- Ti2Cu3 (I4/mmm): HSE06 hybrid DFT (remark: doubtful: the k-mesh, or the interpolation on it, may be too coarse) maximum local spin moment 0.594 μ_B
- C3H12AlN (R3m): HSE06+D3 electron effective mass 1.67 mₑ
- FeCSi (C2/m), ISPIN = 1: r2SCAN meta-GGA mean atomic volume 9 Å³/atom
- A15 Ta3Au: DFT (PBEsol) mean atomic volume 17 Å³/atom; vs expt.: volume = 17.78 Å³/atom (diffraction)